Calculated properties

Formula	Space group	Method	Spin magnetic moment μS on the ytterbium atom [Bohr magnetons]	experiment
NaYbS₂	R3̄m	r2SCANh	0.92	-
YbVO4	I41/amd	vdW-DF3-opt2	0.82	-
YbAgGe	P6̄2m	r2SCAN+D4	0.36	ordered moment 1.62 μB (for Yb, neutron diffraction)
B1 ytterbium arsenide	-	BEEF-vdW	0.00	ordered moment 0.82 μB (for Yb)